Calculated properties

When MnP-type NiSi (#62) ((100) biaxial strain, ε = +1%) is calculated with DFT-r2SCAN (remark: without LO-TO splitting), the top optical phonon is 406 cm-1. Experiment gives NiSi (Pnma) a highest zone-centre phonon of 398 cm⁻¹ (film, Raman scattering at room temperature).
We ran PBEsol+U+D3(BJ)-ATM on cubic ZnS (-1% [001] uniaxial strain) (remark: without LO-TO splitting) and found that its top optical phonon is 297 cm-1. In the lab, unstrained ZnS (F-43m) shows a highest zone-centre phonon of 278 cm⁻¹ (at 16 K, by Raman scattering).
When ZrGeSb (#129) is calculated with SevenNet-l3i5 (machine-learned potential) (remark: without LO-TO splitting), the top optical phonon is 172 cm-1.
We ran DFT-r2SCAN on PbMg4SeTe4 (I4/mmm) (at 4 GPa) (remark: without LO-TO splitting) and found that its top optical phonon is 242 cm-1.
When NiCoO2 (#166) ((0001) biaxial strain, ε = +1.2%) is calculated with rigid-ion Morse (force field) (remark: without LO-TO splitting), the top optical phonon is 807 cm-1.
We ran DFT-PBEsol on GaAlSb2 (Pmn21) (remark: without LO-TO splitting) and found that its top optical phonon is 312 cm-1.
We ran PET-OMat-S (machine-learned potential) on Ga3P2As (I-4m2) (-3% biaxial strain in the (001) plane, other dimensions held) (remark: without LO-TO splitting) and found that its top optical phonon is 380 cm-1.
We ran WC on Sr3As2 (P-3m1) (remark: doubtful: it relaxed to a cell whose proportions differ from the given one's by over 8%; without LO-TO splitting) and found that its top optical phonon is 168 cm-1.
When LiGaSn (#69) is calculated with DFT-PBEsol (remark: without LO-TO splitting), the top optical phonon is 470 cm-1.
We ran DFT (LDA) on Al5P2AsN2 (#119) (at p = 6 GPa) (remark: without LO-TO splitting) and found that its top optical phonon is 670 cm-1.
We ran PET-MAD-S 1.6 (machine-learned potential) on SnPbSi2CGe3 (#8) (remark: without LO-TO splitting) and found that its top optical phonon is 674 cm-1.
When Tl3VO4 (#44) is calculated with DFT-PBEsol (remark: without LO-TO splitting), the top optical phonon is 819 cm-1.
When ordered Sc0.75In0.25N (#221) is calculated with DFT-r2SCAN (remark: without LO-TO splitting), the top optical phonon is 544 cm-1.
We ran DFT-PBEsol on NbMoCu2Al4 (#115) (remark: without LO-TO splitting) and found that its top optical phonon is 415 cm-1.
When H2HgF4 (#12) (at p = 3 GPa) is calculated with rVV10 (remark: doubtful: two programs disagree under rVV10; without LO-TO splitting), the top optical phonon is 2357 cm-1.
When Sc2Te3 (#148) is calculated with DFT-r2SCAN (remark: without LO-TO splitting), the top optical phonon is 274 cm-1.
When thortveitite-type In2Ge2O7 ((001) biaxial strain, ε = +1.5%) is calculated with DFT-PBEsol (remark: without LO-TO splitting), the top optical phonon is 969 cm-1.
We ran DFT-PBEsol on Cs2K3LiF6 (#5) (remark: without LO-TO splitting) and found that its top optical phonon is 394 cm-1.
When In2Si2S3O3 (#1) (+2% [001] uniaxial strain) is calculated with DFT-r2SCAN (remark: without LO-TO splitting), the top optical phonon is 871 cm-1.
We ran DFT-HSE06 on Ni2InAuSn2 (#115) (remark: without LO-TO splitting) and found that its top optical phonon is 212 cm-1.
When HfZrSnS6 (#146) (at p = 1 GPa) is calculated with HSE06+D3(BJ) (remark: without LO-TO splitting), the top optical phonon is 350 cm-1.
We ran DFT-HSE06 on Ba2CuAgCd2S5 (Cm) (+1.5% biaxial strain in the (001) plane) (remark: without LO-TO splitting) and found that its top optical phonon is 301 cm-1.
When 1T-GeTe2 is calculated with rVV10 (remark: without LO-TO splitting), the top optical phonon is 140 cm-1.
We ran DFT-PBEsol on FeRh2In (P4/mmm) (at 3 GPa) (remark: without LO-TO splitting) and found that its top optical phonon is 233 cm-1.
We ran DFT-r2SCAN on greenockite (CdS) (+2% [0001] uniaxial strain) (remark: without LO-TO splitting) and found that its top optical phonon is 292 cm-1. As measured, CdS (F-43m) has a highest zone-centre phonon of 246 cm⁻¹ (film, 4.1 nm, 100 K, in situ resonant Raman).
When In3GaTe2SeS (#8) is calculated with PET-OMAD-S+D3(BJ) (machine-learned potential) (remark: without LO-TO splitting), the top optical phonon is 291 cm-1.
We ran MACE-MPA-0+D3(BJ) (machine-learned potential) on Be2Mg2SeTe3 (#115) (remark: without LO-TO splitting) and found that its top optical phonon is 485 cm-1.
When Be3Cd2Zn2Se7 (#160) is calculated with DFT-PBEsol (remark: without LO-TO splitting), the top optical phonon is 546 cm-1.
We ran DFT-HSE06 on BePbS2 (#26) (remark: without LO-TO splitting) and found that its top optical phonon is 572 cm-1.
We ran PET-OMat-S (machine-learned potential) on PtAuBi3 (#11) (remark: without LO-TO splitting) and found that its top optical phonon is 126 cm-1.
We ran DFT-PBEsol on Zn3Cd2In2S8 (#22) ((001) biaxial strain, ε = -3.6%) (remark: without LO-TO splitting) and found that its top optical phonon is 339 cm-1.
When SrP (#71) is calculated with vdW-DF3-opt2 (remark: without LO-TO splitting), the top optical phonon is 415 cm-1.